DFT results

formula, space group, case, theory, remark, result, expt.
Ti2N2O, I4/mmm, -, r²SCAN, -, lowest optical phonon at the zone centre (negative if imaginary) 209.8 cm⁻¹, -
Hg6SSe2Te3, P3m1, -, PET-OMat-S (machine-learned potential), -, lowest optical phonon at the zone centre (negative if imaginary) 14.52 cm⁻¹, -
CaSrTi2O6 (calcium strontium titanium oxide), Fm-3m, -, GGA-PBEsol, -, lowest optical phonon at the zone centre (negative if imaginary) -166.0 cm⁻¹, -
titanium(IV) oxide, Pnma, -4.5% isotropic strain within the (001) plane, GGA-PBEsol, doubtful, lowest optical phonon at the zone centre (negative if imaginary) 30.54 cm⁻¹, -
Li2PdAl, F-43m, -, PET-MAD-S 1.6 (machine-learned potential), -, lowest optical phonon at the zone centre (negative if imaginary) 197.2 cm⁻¹, -
CaMgFeH6 (calcium magnesium iron hydride), F-43m, -, DFT-LDA, -, lowest optical phonon at the zone centre (negative if imaginary) 189.5 cm⁻¹; mean electronic relative permittivity 5.575; long-wavelength refractive index (mean over directions) 2.361; birefringence (extraordinary less ordinary index) 0.000, -
Ti3Sn intermetallic, Pm-3m, -, MACE-MPA-0 (machine-learned potential), -, lowest optical phonon at the zone centre (negative if imaginary) 128.2 cm⁻¹, -
MgZnO2 (magnesium zinc oxide), Cmmm, -, r²SCAN, -, lowest optical phonon at the zone centre (negative if imaginary) 73.42 cm⁻¹, -
L12 VRh3, -, -, r²SCAN, -, lowest optical phonon at the zone centre (negative if imaginary) 130.1 cm⁻¹, -
germanium oxide, P6422, lattice parameters set to TiO2 values, GGA-PBEsol, -, lowest optical phonon at the zone centre (negative if imaginary) 87.23 cm⁻¹; mean electronic relative permittivity 3.135; long-wavelength refractive index (mean over directions) 1.770, "unstrained GeO2 (P42/mnm): electronic permittivity = 4.1 (in the basal plane); unstrained GeO2 (phase not stated): refractive index = 1.708 (at 589 nm, cation coordination 4, mean if anisotropic)"
La6ZnSnC2 (lanthanum zinc tin carbide), P4/mmm, -, SevenNet-l3i5 (machine-learned potential), -, lowest optical phonon at the zone centre (negative if imaginary) -104.3 cm⁻¹, -
Na3Cu3P2 (sodium copper phosphide), Pmmm, -, MACE-MPA-0 (machine-learned potential), -, lowest optical phonon at the zone centre (negative if imaginary) -108.4 cm⁻¹, -
Zn2HgSeTe2, P3m1, -, GGA-PBEsol, -, lowest optical phonon at the zone centre (negative if imaginary) 24.70 cm⁻¹, -
Mo2S2SeTe, P3m1, -3% isotropic strain within the (0001) plane, PBE+D3(BJ), -, lowest optical phonon at the zone centre (negative if imaginary) 35.71 cm⁻¹, -
filled skutterudite LaRu4As12, -, -, GGA-PBE, -, lowest optical phonon at the zone centre (negative if imaginary) 61.44 cm⁻¹, -
Sr2TiZnO6 (strontium titanium zinc oxide), P4/mmm, -, MACE-MPA-0 (machine-learned potential), -, lowest optical phonon at the zone centre (negative if imaginary) -61.86 cm⁻¹, -
HfZrGe2O8, Pmmm, -, PET-OMat-S (machine-learned potential), -, lowest optical phonon at the zone centre (negative if imaginary) 47.27 cm⁻¹, -
stannous sulfide, -, 2D sheet, RPBE, -, lowest optical phonon at the zone centre (negative if imaginary) 54.10 cm⁻¹, -
Sc7AlN8 (scandium aluminum nitride), Cmmm, -, PET-OMAD-S (machine-learned potential), -, lowest optical phonon at the zone centre (negative if imaginary) 156.8 cm⁻¹, -
Cd4TeS3, P-43m, "+2.4% strain along [111], no Poisson relaxation", DFT-LDA, -, lowest optical phonon at the zone centre (negative if imaginary) 47.65 cm⁻¹, -
wurtzite gallium mononitride, -, -, vdW-DF-cx, -, lowest optical phonon at the zone centre (negative if imaginary) 142.3 cm⁻¹, -
hexagonal diamond elemental silicon, -, -1% isotropic strain within the (10-10) plane, DFT-LDA, -, lowest optical phonon at the zone centre (negative if imaginary) 92.46 cm⁻¹, -
GaAlNP, P3m1, -, r²SCAN, -, lowest optical phonon at the zone centre (negative if imaginary) 79.31 cm⁻¹, -
cotunnite strontium difluoride, -, sheared by +1.2% between the [001] and [010] axes, GGA-PBE, -, lowest optical phonon at the zone centre (negative if imaginary) 52.23 cm⁻¹; mean electronic relative permittivity 2.368; long-wavelength refractive index (mean over directions) 1.539, "unstrained SrF2 (Fm-3m): electronic permittivity = 2.08 (square of refractive index, labelled sodium D line); unstrained SrF2 (Pnma): refractive index = 1.482 (at 589 nm, cation coordination 9, mean if anisotropic)"
RuIr2Si6 (ruthenium iridium silicide), I4/mmm, -, PET-OMat-S (machine-learned potential), -, lowest optical phonon at the zone centre (negative if imaginary) 88.93 cm⁻¹, -
InGa7Se4S4, Cm, -, PET-OMAD-S+D3(BJ) (machine-learned potential), -, lowest optical phonon at the zone centre (negative if imaginary) 23.24 cm⁻¹, -
InGaAl2O6 (indium gallium aluminum oxide), Cm, -, MACE-MPA-0 (machine-learned potential), -, lowest optical phonon at the zone centre (negative if imaginary) 82.63 cm⁻¹, -
GaAlN2 (gallium aluminum nitride), R3m, -, DFT-LDA, -, lowest optical phonon at the zone centre (negative if imaginary) 179.7 cm⁻¹, -
WMoS3Se, P3m1, at 1 GPa, PBE+D3(BJ), -, lowest optical phonon at the zone centre (negative if imaginary) 34.20 cm⁻¹; mean electronic relative permittivity 12.91; long-wavelength refractive index (mean over directions) 3.593, -
Cd5HgS3Te3, P3m1, -, PET-MAD-S 1.6 (machine-learned potential), -, lowest optical phonon at the zone centre (negative if imaginary) 13.39 cm⁻¹, -
AgTlTe (silver thallium telluride), Pnma, -, GGA-PBEsol, -, lowest optical phonon at the zone centre (negative if imaginary) 24.45 cm⁻¹, -
Mg3ZnO4 (magnesium zinc oxide), Pmm2, -1.5% isotropic strain within the (010) plane, GGA-PBEsol, -, lowest optical phonon at the zone centre (negative if imaginary) 88.42 cm⁻¹; mean electronic relative permittivity 3.377; long-wavelength refractive index (mean over directions) 1.838, -